Computed values

At the DFT (r2SCAN) level, the Sr-Ga-Sn compound Sr₅Ga₅Sn (P6̄m2) shows a volume of 27.6 Å³/atom.

According to DFT (r2SCAN), ZnSnSi2O6 (C2/c) has a volume of 13.3 Å³/atom.

At the DFT (r2SCAN) level, NaZnHP2O7 (P-1) shows a volume of 10.7 Å³/atom. Measurements on NaZnHP2O7 (P-1) find a volume of 10.75 Å³/atom (diffraction).

According to r2SCAN+rVV10, C₁₂H₁₂EuNaO₁₂ (C222₁) has a volume of 10.2 Å³/atom.

At the DFT (r2SCAN) level, the gold antimonide Au₃Sb₂ (P3̄m1) shows a volume of 22.7 Å³/atom.

According to r2SCAN+rVV10, the cesium silver chloride CsAg₄Cl₇ (Immm) has a volume of 24.5 Å³/atom.

At the r2SCAN+rVV10 level, the calcium bismuth hydride Ca₅Bi₃H (P6₃/mcm) shows a volume of 27.6 Å³/atom.

At the r2SCAN+rVV10 level, the potassium silver uranium sulfide K₃AgU₃S₈ (R3̄m) shows a volume of 26.9 Å³/atom.

According to r2SCAN+U+rVV10, the zinc manganese chloride ZnMn₅Cl₁₂ (C2/m) has a volume of 22.5 Å³/atom.

According to DFT (r2SCAN), the zirconium cobalt boride Zr₃CoB₇ (Cmcm) has a volume of 9.9 Å³/atom.

According to DFT (r2SCAN), the yttrium chromium neptunium oxide YCrNpO₆ (P3̄1c) has a volume of 13.0 Å³/atom.

At the DFT (r2SCAN) level, the hafnium tin antimonide Hf₂SnSb₃ (P4̄m2) shows a volume of 23.8 Å³/atom.